r2SCAN+rVV10 predicts that Ba₂H₂Te (No. 139) has a V/N of 26.4 Å³ per atom.

HSE06 gives TaSbO4 (C2/c) a V/N of 13.7 Å³ per atom. Experiment gives TaSbO4 (Pnna) a volume of 13.37 Å³/atom (diffraction).

r2SCAN predicts that ZnAsP (No. 33) has a V/N of 21.4 Å³ per atom.

r2SCAN predicts that CuIn5S8 (F-43m) has a V/N of 22.1 Å³ per atom.

r2SCAN predicts that CrB-type ZrAl (No. 63) has a V/N of 19.6 Å³ per atom.

r2SCAN+rVV10 gives Sn3OsWO4 (R3m) a V/N of 16.7 Å³ per atom.

r2SCAN gives RaSr (Pm-3m) a V/N of 64.6 Å³ per atom.

r2SCAN predicts that Th3Al2Si3H (P-62m) has a V/N of 21.0 Å³ per atom.

PBEsol predicts that Na₂PdH₅ (No. 123) has a V/N of 11.6 Å³ per atom.

r2SCAN+rVV10 gives Si₇AsH₇ (No. 6) a V/N of 16.8 Å³ per atom.

r2SCAN gives RbHgF3 (P21/m) a V/N of 24.5 Å³ per atom. As measured, RbHgF3 (Pm-3m) has a volume of 17.86 Å³/atom (diffraction).

r2SCAN+rVV10 predicts that Tl2NiSiS4 (I4/mcm) has a V/N of 22.4 Å³ per atom.

r2SCAN gives CaBe3O4 (P-62c) a V/N of 9.7 Å³ per atom.

r2SCAN predicts that K2O2 (Immm) has a V/N of 18.9 Å³ per atom. When K2O2 (Cmce) is measured, the volume is 19.10 Å³/atom (diffraction).

r2SCAN+rVV10 gives KTaTe3 (P63/mmc) a V/N of 33.2 Å³ per atom. Experiment gives KTaTe3 (P21/c) a volume of 33.06 Å³/atom (293 K, diffraction).

r2SCAN gives Mo6IrSi (Pm-3) a V/N of 15.0 Å³ per atom.

r2SCAN+rVV10 predicts that BaGa₂Po₄ (No. 97) has a V/N of 37.0 Å³ per atom.

r2SCAN+rVV10 predicts that Na₄TiSe₄ (No. 62) has a V/N of 25.2 Å³ per atom. When Na4TiSe4 (C2/c) is measured, the volume is 25.60 Å³/atom (diffraction).

r2SCAN+rVV10 gives lithium zinc iodide (No. 82) a V/N of 33.6 Å³ per atom. Experiment gives Li2ZnI4 (Pnma) a volume of 31.79 Å³/atom (diffraction).

PBE gives RbTe (No. 194) a V/N of 47.2 Å³ per atom.

r2SCAN+rVV10 gives MgZnTe2 (I-42d) a V/N of 30.7 Å³ per atom.

r2SCAN predicts that silver tricyanomethanide (No. 43) has a V/N of 16.4 Å³ per atom.

HSE06 gives monocalcium aluminate-II a V/N of 12.6 Å³ per atom. In the lab, CaAl2O4 (P21/c) shows a volume of 12.73 Å³/atom (diffraction).

r2SCAN+D4 predicts that AlTeBr₃Cl₄ (No. 146) has a V/N of 32.1 Å³ per atom.

r2SCAN+rVV10 gives Hg₂SiSBr₃ (No. 2) a V/N of 29.3 Å³ per atom.

HSE06 predicts that Na₄ZnTeO₆ (No. 5) has a V/N of 11.6 Å³ per atom.

HSE06+D3 gives KInS₂ (No. 140) a V/N of 23.8 Å³ per atom. In the lab, KInS2 (C2/c) shows a volume of 27.91 Å³/atom (diffraction).

r2SCAN gives Pd₂AgH₂ (No. 164) a V/N of 10.9 Å³ per atom.

HSE06 predicts that Cu₂ZnGa₂Se₅ (No. 5) has a V/N of 22.4 Å³ per atom.

r2SCAN gives CaHgSn (No. 186) a V/N of 26.3 Å³ per atom.

r2SCAN+rVV10 predicts that delafossite LuAgO₂ (No. 166) has a V/N of 15.4 Å³ per atom.

r2SCAN predicts that Hf₃Ru₂RhSn₃ (No. 189) has a V/N of 18.4 Å³ per atom.